First-principles data

Crystal	Space group	System	Functional	Remark	Result	measured
wurtzite gallium mononitride	P63mc	-	MACE-MPA-0 (machine-learned potential)	-	C44 83.61 GPa; Poisson's ratio (Voigt–Reuss–Hill average) 0.230; estimated Vickers hardness (empirical correlation) 15.41 GPa; speed of sound (longitudinal, polycrystalline) 6.994 km/s; isotropic aggregate VS 4.140 km/s; Debye temperature from elastic constants 601.8 K	C44 105 GPa (wurtzite, single crystal, bulk), Poisson's ratio 0.18 (single crystal, 298 K), Knoop hardness 10.8 GPa (wurtzite, 300 K), longitudinal speed of sound 7.799 km/s (single crystal, average of measured single-crystal elastic constants), transverse speed of sound 4.44 km/s (from the single-crystal elastic constants), Debye temperature 600 K (298 K)
TaSi3C4	P3m1	uniaxial [11-20] strain of -1.5%	GGA-PBE	-	atomic volume 11.3 Å³ per atom	-
AgBGe	P63/mmc	-	BLYP	doubtful: it relaxed to a cell whose proportions differ from the given one's by over 8%	atomic volume 17.4 Å³ per atom	-
MoSSe	P63mc	-	B3PW91	-	calculated smallest direct gap 2.578 eV	-
PbSrHfSnO6	Pmmm	12 GPa	MACE-MPA-0 (machine-learned potential)	-	minimum optical phonon frequency ω_min at the Γ point (imaginary modes negative) -170.1 cm-1	-
ordered TiSi0.75Ge0.25	Cmmm	shear strain of +3.6% between the [010] and [001] directions	DFT-LDA	-	density of states N(E) averaged over approximately EF ± 0.2 eV 0.550 states/eV per atom; strain energy -0.461 meV/atom; shear stress τ -0.140 GPa	-
InGaPSb	Pmm2	+2.4% biaxial strain in (100), no Poisson relaxation	vdW-DF-cx	-	strain energy 12.80 meV/atom; mean in-plane stress σ∥ (positive = tensile) 2.935 GPa	-
GaAl5As6	Pmm2	-	GGA-PBEsol	-	unit-cell parameter a 4.017 Å; b-axis lattice constant 12.06 Å; lattice parameter c 5.671 Å; crystal density 3.955 g/cm³; average nearest-neighbor distance 2.458 Å; smallest first-neighbour distance of arsenic 2.456 Å	-
In2VPO8	Amm2	+3.6% biaxial strain in (001), no Poisson relaxation	r2SCAN meta-GGA	-	electron effective mass m* 0.61 m0	-
InGaAlN3	P3m1	-	PET-OMat-S (machine-learned potential)	-	atomic volume 12.8 Å³ per atom	-
anatase titanium(IV) oxide	-	-	SCAN	-	calculated Eg 2.50 eV	band gap 3.2 eV (anatase, bulk value)
Ga2TeSe	-	sheet, +4.5% uniaxial strain along a shortest lattice vector	PET-OMat-S+D3(BJ) (machine-learned potential)	-	strain energy 11.80 meV/atom; uniaxial membrane stress (negative in compression) 2.378 N/m	-